First-principles data

Cu2Cd3Sn3O8 in C2
functional: PBE+D3
remark: doubtful: it includes the strain energy of another functional's geometry
energy of formation: -1.03 eV/atom

CsGeI₂Br in Pmmm, no. 47
functional: PBEsol
hole mass (harmonic mean over directions): 0.300 m_e

Mn₂NbMoO₈ in Pm, no. 6
functional: PBE
calculated band gap: 0.00 eV

BiTaO4 in Cmmm
functional: SevenNet-0 (machine-learned potential)
volume: 14.6 Å³/atom
experiment: BiTaO4 (Pnna): volume = 13.72 Å³/atom (diffraction)

Pd₅NiGeSi₂ in Amm2, no. 38
functional: BLYP
volume: 15.3 Å³/atom

SiGe in Pmma, -2.4% uniaxial strain along [001], other dimensions held
functional: Tersoff (force field)
lowest optical phonon at the zone centre (negative if imaginary): 177.3 cm⁻¹

ScRuZn₂ in Fm-3m, no. 225
functional: PBEsol
volume: 14.8 Å³/atom

CdHgZn2S4 in P3m1
functional: PBE
volume: 23.2 Å³/atom

Sr₂ZrSnO₆ in P4mm, no. 99
functional: revTPSS
remark: doubtful: it includes the strain energy of another functional's geometry
energy relative to the Pmm2 structure: -0.27 meV/atom

CoNiGeSi in Pmmm, no. 47, 3 GPa
functional: PBEsol
calculated band gap: 0.00 eV

CoPtPdZn in Pmm2, -2% biaxial strain in the (100) plane
functional: PBE
net moment: 0.58 μB/atom

Co₅CuSn₆ in P-3m1, no. 164
functional: LDA
density: 9.098 g/cm³
mean distance to the nearest neighbour: 2.524 Å
lattice constant a: 3.865 Å
lattice constant c: 15.11 Å
mean distance from the Co site to its 8 nearest neighbours: 2.540 Å

CdSnSeTe in P3m1, no. 156, in the CdZnSeTe lattice
functional: r²SCAN
remark: without LO-TO splitting
top optical phonon: 223 cm-1

ordered In₀.₈Al₀.₂P in Imm2, no. 44, (100) in-plane biaxial strain of -1.6%
functional: rVV10
calculated band gap: 0.82 eV
experiment: In0.8Al0.2P (P63mc): band gap = 1.8 eV (nanostructure, 300 K, broad cathodoluminescence peak assigned to the shell)

corundum-type In2O3 in R-3c
functional: PET-OMat-S+D3(BJ) (machine-learned potential)
energy relative to the Ia-3 structure: 22.73 meV/atom

Ge₄ScBi₃Te₁₀ in Pm, no. 6, (001) in-plane biaxial strain of +1.5%, no out-of-plane cell relaxation
functional: r²SCAN
mean in-plane stress, positive in tension: 1.361 GPa

ordered Ga₀.₅Al₀.₅Ru in Fm-3m, no. 225, in the GaNi₂Al lattice
functional: PBE
density of states within about 0.2 eV of the Fermi level: 0.695 states/eV per atom
mean Fermi velocity: 5.712 10⁵ m/s

Mg₃Zn₃SSe₅ in P3m1, no. 156, in the Cd₃Zn₃SSe₅ lattice
functional: PBEsol
mean distance to the nearest neighbour: 2.491 Å
mean distance from the Mg site to its 4 nearest neighbours: 2.572 Å

CuAl2-type CrSb2 in I4/mcm, spins alternating (100) planes
functional: LDA
net moment: 0.00 μB/atom
experiment: CrSb2 (I4/mcm): saturation moment per atom = 0.4 μB (saturation moment)

CrFe₂ in Fmmm, no. 69
functional: r²SCAN
calculated band gap: 0.00 eV

L12 Ni₃Au
functional: PBEsol
remark: doubtful
mean Fermi velocity: 1.954 10⁵ m/s

TaSnS₂Se₂ in P-6m2, no. 187
functional: LDA
density of states within about 0.2 eV of the Fermi level: 0.436 states/eV per atom

L12 Pt3Sn in Pm-3m
functional: revPBE
density of states within about 0.2 eV of the Fermi level: 0.312 states/eV per atom
mean Fermi velocity: 2.982 10⁵ m/s

HfWO₄ in Cmmm, no. 65
functional: LAK
density of states within about 0.2 eV of the Fermi level: 0.740 states/eV per atom